Formula; Symmetry; System; experiment; Method; Remark; Result
trigonal VRu2MoN4; P-3m1, #164; -; -; RPA@r2SCAN; -; E_form 0.14 eV per atom
In2S3; Cc; -3% uniaxial strain along [010]; unstrained In2S3 (R-3c): volume = 21.83 Å³/atom (diffraction); r²SCAN; -; mean atomic volume 26.3 A^3/atom
fluorite-type platinum dialuminide; -; uniaxial [111] strain of -1%; unstrained PtAl2 (Fm-3m): band gap = 0 eV (a metal, no gap); HSE; -; computed electronic band gap 0.00 eV
tetragonal V2CrIr9; P4/mmm, #123; -; -; GGA-PBEsol; without LO-TO splitting; highest-frequency Γ mode without LO–TO splitting 270 cm^-1
Ag3AlS4; Pmm2; -; -; r²SCAN; -; "density ρ 4.567 g/cm³; mean nearest-neighbour distance 2.346 Å"
hexagonal indium bismuthide; P-6m2, #187; -; -; GGA-PBEsol; -; "near-Fermi-level density of states (DOS, window half-width ≈ 0.2 eV) 0.543 states/eV per atom; average Fermi velocity 9.781 10⁵ m/s"
rhombohedral Ga4BP5; R3m, #160; -; -; r2SCAN+D3(BJ); -; mean atomic volume 18.3 A^3/atom
trigonal Rh4NiCu5; P3m1, #156; -; -; r²SCAN; -; "near-Fermi-level density of states (DOS, window half-width ≈ 0.2 eV) 0.864 states/eV per atom; spin polarisation in the vicinity of the Fermi level -16.00 %; maximum local spin moment 0.827 Bohr magnetons"
tetragonal Ba2AgLiTe2F2; P-4m2, #115; [001]–[100] shear strain: +2.25%; -; GW (G₀W₀@HSE06); -; "strong-absorption edge at α = 10 × 10⁴ cm⁻¹ 4.150 eV; R(589 nm) 15.31 %; optical constant n at 589 nm 2.286; extinction coefficient k at 589 nm 0.000; optical constant n at 193 nm 2.046; extinction coefficient k at 193 nm 2.151"
triclinic C22H12O4; P-1, #2; -; -; rVV10; doubtful: the cell isn't fully relaxed; lowest optical phonon frequency at Γ (imaginary shown as negative) 36.90 cm^-1
tetragonal TaW6Cu; P4/mmm, #123; -; -; r2SCAN+rVV10; -; E_form 0.20 eV per atom
orthorhombic CdHgZn2S4; Ama2, #40; -; -; Stillinger-Weber (force field); -; "polycrystalline shear wave velocity 2.345 km/s; θD^el 278.2 K"
orthorhombic sodium selenate; Cmcm, #63; -; Na2SeO4 (Fddd): refractive index = 1.52 (powder, at 589 nm, middle principal value, grain immersion); GGA-PBEsol; -; "lowest optical phonon frequency at Γ (imaginary shown as negative) 13.81 cm^-1; orientationally averaged electronic relative permittivity εr,∞ 2.539; zero-frequency electronic refractive index (directional average) 1.593"
rhombohedral Pb3Mg2Se5; R-3m, #166; under biaxial strain of +2% in the (11-20) plane; -; r²SCAN; -; computed min. direct gap 1.106 eV
Hg2Be2SeTe3; P3m1; -; -; r²SCAN; -; mean atomic volume 27.4 A^3/atom
Mg4Sb2N; I4/mmm; -; -; r²SCAN; -; mean atomic volume 19.3 A^3/atom